BaYb2CuO5 (Pnma) by r2SCAN+D4 => ΔE$_{f}$ -2.81 eV/atom
cadmium silicon diphosphide (CdSiP$_{2}$) (No. 122), on the r2SCAN structure by QSGW with the vertex => calculated minimum direct band gap 2.24 eV [observed: smallest direct gap = 2.71 eV (chalcopyrite, 90 K, thermoreflectance)]
monazite lanthanum(III) phosphate by MS2, Reuss's bound, as under hydrostatic pressure => B$_{0}$ 110 GPa [observed: bulk modulus = 99 GPa (monazite)]
FeB-type NiY by B3LYP => cell parameter a 6.990 Å, lattice parameter b 4.364 Å, lattice parameter c 5.370 Å [observed: a = 7.156, b = 4.124, c = 5.515 Å (diffraction, on the paper's own axes)]
CuInTe2 (I-42d) by HSE06+D3 => B$_{0}$ 55 GPa [observed: bulk modulus = 45 GPa (at room temperature)]
cubic Laves phase Al$_{2}$Gd by BEEF-vdW => volume per atom 20.7 A^3/atom
diamond (carbon) by revPBE => elastic stiffness c33 1033 GPa, elastic stiffness c44 547 GPa, elastic stiffness c66 547 GPa [observed: C44 = 576 GPa (diamond, single crystal, 298 K, adiabatic)]
Cu2O(SO4) (C2/m) by rev-vdW-DF2 (remark: in its own antiferromagnetic order) => net magnetization 0.00 Bohr magnetons per atom [observed: CuS0.5O2.5 (alloy, C2/m): saturation moment per atom = 0.0575 μB (along b, 1.5 K, neutron diffraction)]